Crystal; Space group; Case; Functional; Remark; Result; experimental value
ScHf2TaO8; I-4; +3% biaxial strain in the (001) plane; PBEsol; -; "hole effective mass m_h* harmonically averaged over directions 1.543 mₑ; strain energy 27.50 meV per atom; mean biaxial stress (tension positive) 13.20 GPa"; -
BeS2; Cccm; +4.5% biaxial strain in the (001) plane; PBEsol; -; "hole effective mass m_h* harmonically averaged over directions 0.302 mₑ; strain energy 25.91 meV per atom; mean biaxial stress (tension positive) 4.051 GPa"; -
tetragonal Zn5S2Se2Te; #119; -; SCAN; doubtful; hole effective mass m_h* harmonically averaged over directions 0.340 mₑ; -
rhombohedral B4N3P; #166; [1-100]–[11-20] shear strain: +1.5%; r2SCAN+D3(BJ); doubtful; hole effective mass m_h* harmonically averaged over directions 1.026 mₑ; -
24R-SiC; R3m; -3% biaxial strain in the (0001) plane; GFN1-xTB (tight binding); -; hole effective mass m_h* harmonically averaged over directions 1.079 mₑ; unstrained SiC (α, hexagonal, P63mc): hole mass = 1 m_e
Mo4Se7S; -; sheet, -1% biaxial strain in its plane; PBEsol; -; "hole effective mass m_h* harmonically averaged over directions 0.670 mₑ; strain energy 3.325 meV per atom; avg. in-plane σ_2D (tension > 0) -1.599 N/m"; -
trigonal W2SSeTe2; #156; (0001)-plane biaxial strain: -1.5%; GLLB-SC; -; hole effective mass m_h* harmonically averaged over directions 1.017 mₑ; -
monoclinic Cs3La3Si2Br4; #9; -; r²SCAN; -; hole effective mass m_h* harmonically averaged over directions 1.812 mₑ; -
calcite-type strontium carbonate; -; +3% strain applied along the [1-100] axis; PBEsol; doubtful; hole effective mass m_h* harmonically averaged over directions 2.445 mₑ; -
monoclinic SnSiO4; #4; -; LAK; doubtful; hole effective mass m_h* harmonically averaged over directions 5.545 mₑ; -
KScSTe; R3m; -; LAK; -; hole effective mass m_h* harmonically averaged over directions 0.406 mₑ; -
trigonal La2S2Se; #164; -; PBEsol; doubtful; hole effective mass m_h* harmonically averaged over directions 1.684 mₑ; -
In2GaAlO6; Cm; -; mBJ; doubtful; hole effective mass m_h* harmonically averaged over directions 2.442 mₑ; -
monoclinic Mg3MnO4; #12; -; PBEsol; doubtful; hole effective mass m_h* harmonically averaged over directions 2.189 mₑ; -
monoclinic Pb4SSeTe2; #12; -; rev-vdW-DF2; doubtful; hole effective mass m_h* harmonically averaged over directions 0.130 mₑ; -
cubic Ba2ZrTiO6; #225; -; r²SCAN; -; hole effective mass m_h* harmonically averaged over directions 1.167 mₑ; -
orthorhombic Ga2AlP3; #36; (100)-plane biaxial strain: +0.8%; PBEsol; -; "hole effective mass m_h* harmonically averaged over directions 0.302 mₑ; strain energy 1.351 meV per atom; mean biaxial stress (tension positive) 1.430 GPa"; -
Al3B5N8; Pmm2; -; r²SCAN; doubtful; hole effective mass m_h* harmonically averaged over directions 1.254 mₑ; -
monoclinic Sc2GaAl3N6; #8; +1% strain applied along the [100] axis; PBEsol; -; "hole effective mass m_h* harmonically averaged over directions 0.557 mₑ; strain energy 0.764 meV per atom; uniaxial stress (tension positive) 2.610 GPa"; -
wurtzite zinc oxide; -; +2% strain applied along the [1-100] axis; PBE+U; -; hole effective mass m_h* harmonically averaged over directions 0.597 mₑ; unstrained ZnO (wurtzite, P63mc): hole mass = 0.59 m_e
PbSbS2Br; C2/m; +2% uniaxial strain along [100]; r2SCAN+rVV10; -; "hole effective mass m_h* harmonically averaged over directions 0.975 mₑ; strain energy 1.372 meV per atom; uniaxial stress (tension positive) 0.788 GPa"; -
SrAl2HfO6; Imm2; -; PBE; doubtful; hole effective mass m_h* harmonically averaged over directions 1.203 mₑ; -
AgI; Fm-3m; -; GLLB-SC; doubtful; hole effective mass m_h* harmonically averaged over directions 0.453 mₑ; -
rhombohedral TiRuO3; #161; -; PBE; -; hole effective mass m_h* harmonically averaged over directions 0.816 mₑ; -
Zr3HfO8; Pmm2; -1.5% uniaxial strain along [100]; PBEsol; doubtful; hole effective mass m_h* harmonically averaged over directions 1.176 mₑ; -
B1 cesium fluoride; -; at 4 GPa; r²SCAN; -; hole effective mass m_h* harmonically averaged over directions 1.585 mₑ; -
ScInSi2O7; C2/c; -; PBEsol; doubtful; hole effective mass m_h* harmonically averaged over directions 2.641 mₑ; -
monoclinic MgZn7O8; #6; +0.8% strain applied along the [010] axis; r2SCAN+D3(BJ); -; hole effective mass m_h* harmonically averaged over directions 0.669 mₑ; -
willemite-II silicon nitride; -; -; GLLB-SC; doubtful; hole effective mass m_h* harmonically averaged over directions 1.712 mₑ; -
orthorhombic TlCl (thallium chloride); #63; (100)-plane biaxial strain: +1%, cell clamped out of plane; GLLB-SC; -; hole effective mass m_h* harmonically averaged over directions 0.550 mₑ; unstrained TlCl (phase not stated): hole mass = 0.98 m_e (transverse, polaron mass, 100 ellipsoid, at 5 K or lower, cyclotron resonance)
orthorhombic GeS; Pnma; +2% uniaxial strain along [001], other dimensions held; GLLB-SC; doubtful; hole effective mass m_h* harmonically averaged over directions 0.563 mₑ; unstrained GeS (orthorhombic layered, Pnma): hole mass = 2.44 m_e (along c, 77 K, ARPES)
tetragonal CdZn3S2Te2; #115; (001)-plane biaxial strain: -0.8%; LDA; doubtful; hole effective mass m_h* harmonically averaged over directions 0.228 mₑ; -